Calculated properties

Compound	Space group	Case	Method	Cell volume per atom [A^3/atom]	experiment
intermetallic TaRu	#129	-	AM05	15.6	TaRu (P4/mmm): volume = 15.37 Å³/atom (diffraction)
intermetallic W₃Cr	#65	-	SevenNet-l3i5 (machine-learned potential)	15.2	-
intermetallic ScNi₄Au	#216	-	SOGGA	12.6	-
MoPt2Ag	P4/mmm	-	EAM (force field)	15.7	-
Ag3Te	Pm-3m	-	HISS+SOC	20.2	-
Ga₂NSb	#26	-2.4% uniaxial strain along [100]	GGA-PBEsol	18.4	-
IrGe₂ (iridium germanide)	#225	-	WC	17.3	-
PoSe₂	#12	-	DFT-LDA	27.8	-
intermetallic CoPb₂	#140	-	GGA-PBEsol	20.1	-
InGaN2	R3m	-	GGA-PBEsol	13.4	-
intermetallic MgScCu₂	#225	+2% biaxial strain in the (111) plane	GGA-PBEsol	16.1	-
AlNiP (aluminum nickel phosphide)	#129	-	SCAN	13.0	-
In5Al3As8	R3m	-	GGA-PBEsol	26.1	-
intermetallic Pt₂Pd₃	#139	+0.5% biaxial strain in the (110) plane	r²SCAN	15.1	-
GaAl₂N₃ (gallium aluminum nitride)	#71	-	DFT-LDA	8.6	-
W₅MoN₆ (tungsten molybdenum nitride)	#189	-	BEEF-vdW	10.4	-
epsilon-NTa	#189	at 4 GPa	HSE	11.1	NTa (P-62m) at ambient pressure: volume = 11.34 Å³/atom (diffraction)
BaZnO2	Cmcm	+1% biaxial strain in the (010) plane	GGA-PBEsol	15.4	unstrained BaZnO2 (P3121): volume = 17.00 Å³/atom (diffraction)
Ni3ZnC	Pm-3m	+1.6% biaxial strain in the (001) plane	HSE	10.6	-
Zr₃InN (zirconium indium nitride)	#47	-	r²SCAN	18.7	-
Ta₂NbW₃C₃ (tantalum niobium tungsten carbide)	#156	-	PET-OMat-S (machine-learned potential)	13.3	-
As₂Ga₃InN₂	#156	-	HSE	17.7	-
Ca₃ZnO₄ (calcium zinc oxide)	#65	-0.8% uniaxial strain along [001]	r²SCAN	12.7	-
AlGa₃P₃Sb	#8	-	GFN1-xTB (tight binding)	23.4	-